Calculated properties

| crystal | space group | case | theory | remark | result | experimental value |
|---|---|---|---|---|---|---|
| SrCO3 (strontium carbonate) | R3m | uniaxial strain ε = +1% along [1-100] | MACE-MPA-0 (machine-learned potential) | without LO-TO splitting | highest-frequency Γ mode without LO–TO splitting 1389 cm^-1 | unstrained SrCO3 (Pnma): highest zone-centre phonon = 1546 cm⁻¹ (298 K, Raman spectroscopy) |
| MgGa2SnO6 | P-3m1 | - | PET-OMat-S+D3(BJ) (machine-learned potential) | - | lowest q = 0 optical phonon frequency ν_opt (minus sign if imaginary) -55.27 cm^-1 | - |
| TiSn2Se6 (titanium tin selenide) | C2/m | (001) in-plane biaxial strain of -3%, no out-of-plane cell relaxation | r2SCAN+rVV10 | - | lowest q = 0 optical phonon frequency ν_opt (minus sign if imaginary) -96.66 cm^-1 | - |
| Ca6InGaO2 (calcium indium gallium oxide) | Fm-3m | 2 GPa | HSE06 | - | lowest q = 0 optical phonon frequency ν_opt (minus sign if imaginary) 53.45 cm^-1 | - |
| LuNO2Ti | I212121 | - | PBEsol | - | mean electronic dielectric constant ε∞ 8.042; isotropically averaged refractive index n(λ → ∞) 2.836 | - |
| ZnScGaSe3Te | P1 | on the lattice of ZnAlGaSe3Te | PBEsol | - | calculated minimum vertical band gap 1.496 eV | - |
| Sc-Zr-Al compound ScZr3Al2 | P-4m2 | - | PBEsol | - | incompressibility 93 GPa | - |
| Cu-Ag-In compound CuAg3In2 | P2/m | - | PBEsol | doubtful: it relaxed to a cell whose proportions differ from the given one's by over 8% | incompressibility 98 GPa | - |
| AgBr6GeTl | P312 | - | HSE06 | - | elastic stiffness coefficient c13 8.91 GPa; elastic stiffness coefficient c33 13.84 GPa; elastic stiffness coefficient c44 5.33 GPa; isotropic Poisson ratio (VRH) 0.364; speed of sound (longitudinal, polycrystalline) 2.040 km s⁻¹; polycrystalline transverse sound velocity 0.943 km s⁻¹ | - |
| SeTe2Zn3 | Cc | - | PBEsol | doubtful | mean electronic dielectric constant ε∞ 8.649; isotropically averaged refractive index n(λ → ∞) 2.941 | - |
| AlInO3 (aluminum indium oxide) | P63/mmc | - | MACE-MPA-0 (machine-learned potential) | - | lowest q = 0 optical phonon frequency ν_opt (minus sign if imaginary) -178.7 cm^-1 | - |
| PdAgO2 | Pmmm | +1% biaxial strain in the (001) plane | MACE-MPA-0 (machine-learned potential) | without LO-TO splitting | highest-frequency Γ mode without LO–TO splitting 463 cm^-1 | - |
| Sc2Al3Ge | R-3m | - | r2SCAN+SOC | - | enthalpy of formation -0.54 eV/atom | - |
| hcp ruthenium metal | P63/mmc | uniaxial strain ε = +1.5% along [0001] | EAM (force field) | without LO-TO splitting | highest-frequency Γ mode without LO–TO splitting 342 cm^-1 | - |
| La-Ta-Nb-Au compound LaTaNbAu2 | I-4m2 | - | PBEsol | - | electronic DOS in a window of about ±0.2 eV centered on the Fermi energy 1.218 states/eV per atom | - |
| H3LiS2 | C2/m | - | r2SCAN | - | effective mass of electrons 0.53 m_0 | - |
| DyRh2PtB (dysprosium rhodium platinum boride) | P4/mmm | - | HSE06 | - | lowest q = 0 optical phonon frequency ν_opt (minus sign if imaginary) 89.26 cm^-1 | - |
| HfZr2C2 | R-3m | - | r2SCAN-L | - | calculated band gap Eg 0.00 eV | - |
| B2GaP3 | P3m1 | (0001) biaxial strain, ε = -0.8% | PBEsol | - | lowest q = 0 optical phonon frequency ν_opt (minus sign if imaginary) 102.7 cm^-1 | - |
| Ag-Ni-Sn compound AgNi2Sn | P4/mmm | - | LDA | - | enthalpy of formation -0.07 eV/atom | - |
| KCa2TaO5 | Immm | - | HSE06 | - | calculated minimum vertical band gap 4.914 eV; Hill shear modulus 62.02 GPa; VRH Young's modulus 158.4 GPa; isotropic Poisson ratio (VRH) 0.277; speed of sound (longitudinal, polycrystalline) 6.425 km s⁻¹; polycrystalline transverse sound velocity 3.567 km s⁻¹ | - |
| Sn4Ge2Si3C3 | P1 | - | PBEsol | doubtful: it relaxed to a cell whose proportions differ from the given one's by over 8% | enthalpy of formation 0.64 eV/atom | - |
| Mg-Ti-Ag compound Mg4TiAg | P4/mmm | lattice parameters set to Mg4ScAg values | HSE06 | - | calculated band gap Eg 0.00 eV | - |
| Ta3MoAl2C2 (tantalum molybdenum aluminum carbide) | P3m1 | - | HSE06 | - | electronic DOS in a window of about ±0.2 eV centered on the Fermi energy 0.289 states/eV per atom | - |
| Ti-Fe compound Ti4Fe | I4/m | (001) biaxial strain, ε = -0.8% | PBEsol | - | lowest q = 0 optical phonon frequency ν_opt (minus sign if imaginary) 94.05 cm^-1 | - |
| RbLiGeF6 | P312 | - | PBEsol | - | static relative permittivity 5.2 | - |
| CaGeN | P4/nmm | [001] axis strained by +3%, remaining dimensions unchanged | MACE-MPA-0 (machine-learned potential) | - | E_strained − E_unstrained 9.328 meV/atom; uniaxial stress (tension positive) 5.854 GPa | - |
| MgZrRhZn | F-43m | - | N12-SX | - | calculated band gap Eg 0.00 eV | - |
| Y2ZrC3 (yttrium zirconium carbide) | I4/mmm | - | WC | doubtful: it includes the strain energy of another functional's geometry | enthalpy of formation -0.31 eV/atom | - |
| BCV2 | Amm2 | lattice parameters set to Ti2BC values | rev-vdW-DF2 | - | electronic DOS in a window of about ±0.2 eV centered on the Fermi energy 0.626 states/eV per atom; ⟨vF⟩ 3.367 10⁵ m/s | - |
| AlB3N3P | Cm | - | vdW-DF2 | - | effective mass of electrons 0.78 m_0 | - |
| chalcopyrite cadmium silicon diphosphide | - | - | N12 | - | volume per atom 20.5 Å³/atom | - |